Computed values

## L12 Pd₃Ti
MACE-MPA-0 (machine-learned potential) results
volume: 15.1 Å³ per atom
measured: volume = 13.94 Å³/atom (diffraction)

## tetragonal Ag₄PdZn₄ (space group I4/mmm, No. 139)
r2SCAN results
volume: 15.5 Å³ per atom

## tetragonal AuBSe₂ (space group I-42d, No. 122)
r2SCAN results
formation energy per atom: 0.04 eV atom⁻¹

## tetragonal AlAu₁₀InMn₂ (space group I4/mmm, No. 139), ferromagnetic
PBEsol results
calculated band gap: 0.00 eV

## cubic CoIn₂ (space group Fm-3m, No. 225)
PET-OMat-S (machine-learned potential) results
volume: 19.9 Å³ per atom
measured: CoIn2 (Fddd): volume = 18.46 Å³/atom (diffraction)

## tetragonal AsGa₄PSb₂ (space group I-42m, No. 121)
r2SCAN results
formation energy per atom: -0.31 eV atom⁻¹

## orthorhombic C₁₃H₉NSe (space group P2₁2₁2₁, No. 19), at 1 GPa
MACE-MPA-0+D3(BJ) (machine-learned potential) results
remark: doubtful: it relaxed to a cell whose proportions differ from the given one's by over 8%
volume: 10.4 Å³ per atom
measured: C13H9NSe (P212121) at ambient pressure: volume = 10.91 Å³/atom (163 K, diffraction)

## rhombohedral Ba₂Br₂S (space group R-3m, No. 166)
rev-vdW-DF2 results
electron effective mass m*: 0.76 mₑ